DFT results

At the DFT-PBEsol level, orthorhombic CaO$_{6}$PbTi$_{2}$ in Pmm2 shows a static relative permittivity of 28.4. Measurements on Ca0.50Pb0.50TiO3 (alloy) find a static permittivity of 525 (298 K, approximate, ~80 nm thick polycrystalline film).
According to PBE+D3, the (110) surface of LiZn in Pm-3m (8.6 Å film) (remark: doubtful: it includes the strain energy of another functional's geometry) has a γ$_{surf}$ of 0.99 J m-2.
According to DFT-PBE, orthorhombic Al$_{4}$Co$_{2}$NiPt in Amm2 has a volume per atom of 12.6 Å³ per atom.
At the DFT-PBEsol level, rhombohedral AlBN$_{2}$ in R3m shows a max. Γ phonon freq. (computed cell) of 1022 cm⁻¹.
According to DFT-HSE06, a free-standing 2D crystal of monoclinic ordered MoSe$_{0.5}$S$_{1.5}$ in Cm (2-layer stack) has a calculated bandgap of 1.74 eV. Experimentally, MoSe0.5S1.5 (alloy, P63/mmc) has an optical gap of 1.79 eV (1 layer, photoluminescence).
According to PET-OMAD-S (machine-learned potential), monoclinic Al$_{5}$As$_{6}$In in Cm has a volume per atom of 23.7 Å³ per atom.
At the optB88-vdW level, a free-standing 2D crystal of monoclinic ordered W$_{0.5}$Mo$_{0.5}$SSe in Cm (1 layer thick) shows an electron affinity χ of 4.14 eV.
According to DFT-PBEsol, a (100)-oriented film of LaNi$_{2}$Si$_{2}$ (about 8 Å thick, orientation given in the ordered crystal's axes, with yttrium in place of the outermost lanthanum) has a mean density of states in a window of roughly ±0.2 eV centred on E$_{F}$ of 0.678 states/eV per atom.